DFT results

formula & symmetry & system & theory & remark & result & experiment \\
\hline
LaYO3 & P21/m & - & r2SCAN meta-GGA & - & lowest q = 0 optical phonon frequency ν_opt (minus sign if imaginary) 92.57 cm^-1; direction-averaged optical dielectric constant 3.531; n_avg (long-wavelength limit, mean over directions) 1.879 & - \\
Ni9Ga2Ge & No. 164 & - & r2SCAN meta-GGA & - & magnetization M 0.19 μ_B/atom & - \\
Na2ThSb2 & No. 164 & - & HSE06 hybrid DFT & - & calculated lowest direct band-gap energy E_dir 1.614 eV & - \\
TaNbRu4Ni2 & No. 139 & - & r2SCAN meta-GGA & without LO-TO splitting & highest Γ-point phonon frequency 253 cm^-1 & - \\
CrIn2SbO8 & No. 65 & using the MoIn2SbO8 cell parameters & GGA-PBEsol & without LO-TO splitting & highest Γ-point phonon frequency 697 cm^-1 & - \\
NbRe4 & No. 139 & - & SevenNet-0 (machine-learned potential) & without LO-TO splitting & highest Γ-point phonon frequency 169 cm^-1 & - \\
PbCd3Te4 & No. 8 & - & GGA-PBEsol & without LO-TO splitting & highest Γ-point phonon frequency 157 cm^-1 & - \\
SbNbO4 & No. 14 & - & HSE06 hybrid DFT & - & calculated band-gap energy 3.32 eV & SbNbO4 (Pna21): band gap = 3.12 eV (powder) \\
PtSnS & Pca21 & - & DFT-LDA & doubtful: it includes the strain energy of another functional's geometry & formation enthalpy -0.70 eV per atom & - \\
TiNb4AlC2 & P-6m2 & - & GGA-PBEsol & - & lowest q = 0 optical phonon frequency ν_opt (minus sign if imaginary) -72.50 cm^-1 & - \\
Ga5Al3Sb8 & No. 38 & - & PET-OMAD-S (machine-learned potential) & - & formation enthalpy -0.12 eV per atom & - \\
MoCu & No. 51 & - & HSE06 hybrid DFT & - & lowest q = 0 optical phonon frequency ν_opt (minus sign if imaginary) -108.9 cm^-1 & - \\
AlSi5Mo2Ru4 & No. 139 & - & r2SCAN meta-GGA & - & ρ 8.167 g/cm3; mean nearest-neighbour (NN) spacing 2.525 Å; lattice parameter a 4.153 Å; length of lattice vector c 18.01 Å; mean distance d_avg of the 8 nearest atoms from the Al site 2.565 Å & - \\
hexagonal VB2 & - & strained +3% in shear between [0001] and [1-100] & r2SCAN meta-GGA & - & density of states within about 0.2 eV of the Fermi energy 0.383 states/eV per atom; Fermi velocity averaged over the Fermi surface 5.097 10⁵ m/s; E_strain 5.005 meV atom⁻¹; shearing stress (τ) 6.984 GPa & - \\
Cd3Hg2SeTe4 & No. 119 & - & GGA-PBEsol & without LO-TO splitting & highest Γ-point phonon frequency 156 cm^-1 & - \\
Na2POF5 & No. 44 & - & GGA-PBEsol & - & CBM effective mass 0.61 m₀ & - \\
BaAg2VS4 & I222 & - & MACE-MPA-0 (machine-learned potential) & without LO-TO splitting & highest Γ-point phonon frequency 349 cm^-1 & - \\
Ag2CuSbTe4 & No. 121 & - & DFT-LDA & - & bulk modulus K 54 GPa & - \\
NaSbSe2 & R-3m & -0.75% biaxial strain in the (11-20) plane & GLLB-SC & - & calculated lowest direct band-gap energy E_dir 1.635 eV & unstrained NaSbSe2 (Fm-3m): band gap = 1.3 eV (298 K, approximate) \\
PdCu & No. 187 & - & GGA-PBEsol & - & density of states within about 0.2 eV of the Fermi energy 0.490 states/eV per atom; Fermi velocity averaged over the Fermi surface 6.326 10⁵ m/s; free-carrier plasma energy averaged over all directions 6.648 eV; basal-plane Drude plasma energy ħω_p 7.042 eV; c-axis Drude plasma frequency 5.780 eV; (ρλ)_avg over directions 7.860 10⁻¹⁶ Ω m² & - \\
YTiC & No. 129 & using the YTiO cell parameters & HSE06 hybrid DFT & - & density of states within about 0.2 eV of the Fermi energy 0.439 states/eV per atom & - \\
palmierite-type Sr3V2O8 & - & biaxially strained by -3.6% in the (0001) plane & r2SCAN meta-GGA & - & lattice parameter a 5.407 Å; length of lattice vector c 20.60 Å; ρ 4.706 g/cm3; mean nearest-neighbour (NN) spacing 1.884 Å; shortest center-to-vertex distance in the V coordination polyhedron 1.698 Å; first-shell V bond distance (max.) 1.705 Å & unstrained Sr3V2O8 (R-3m): a = 5.621, c = 20.1 Å (powder X-ray diffraction) \\
AgTeO & No. 1 & biaxially strained by -3% in the (001) plane & GGA-PBEsol & - & lattice parameter a 4.072 Å; lattice constant b 4.464 Å; length of lattice vector c 6.652 Å; ρ 7.330 g/cm3; mean nearest-neighbour (NN) spacing 2.194 Å; shortest center-to-vertex distance in the O coordination polyhedron 1.901 Å & - \\
HfFeGa5 & P4/mmm & -3.6% uniaxial strain along [100] & HSE12s & - & density of states within about 0.2 eV of the Fermi energy 0.234 states/eV per atom; E_strain 14.46 meV atom⁻¹; uniaxial stress (tension positive) -8.385 GPa & - \\
SrPb5Te6 & C2/m & - & r2SCAN meta-GGA & - & orientationally averaged effective hole mass (harmonic average) 0.224 m₀ & - \\
CdNbCu4 & No. 216 & - & GGA-PBEsol & without LO-TO splitting & highest Γ-point phonon frequency 343 cm^-1 & - \\
W2Mo4RuAg & No. 47 & - & r2SCAN meta-GGA & - & volume per atom 15.6 Å³ per atom & - \\
CIN & No. 160 & under 2 GPa pressure & DFT-LDA & - & lowest q = 0 optical phonon frequency ν_opt (minus sign if imaginary) 175.8 cm^-1 & - \\
Ba2ZnCd3O6 & No. 5 & - & r2SCAN meta-GGA & - & volume per atom 15.4 Å³ per atom & - \\
CoNiTe2O2 & No. 99 & - & r2SCAN meta-GGA & - & density of states within about 0.4 eV of the Fermi energy 0.493 states/eV per atom; spin polarization near EF 15.57 %; largest atomic spin magnetic moment 0.969 μ_B & - \\
wurtzite BAs & No. 186 & biaxially strained by +1% in the (10-10) plane & HSE06 hybrid DFT & - & calculated band-gap energy 1.68 eV & unstrained BAs (zincblende, F-43m): band gap = 1.82 eV \\
GePb2 & P3m1 & - & HISS & - & volume per atom 34.2 Å³ per atom & - \\